YBiSe₃ (Pnma, orthorhombic) by r2SCAN+rVV10 => volume 26.3 Å³/atom
NbPtSi (Pnma, orthorhombic) by DFT (r2SCAN) => volume 15.2 Å³/atom [measured: volume 15.00 Å³/atom (diffraction)]
MoTcCl7 (C2/m) by r2SCAN+U+rVV10 => volume 24.5 Å³/atom
Cs₂TlYI₆ (Fm3̄m, cubic) by HSEsol => volume 49.6 Å³/atom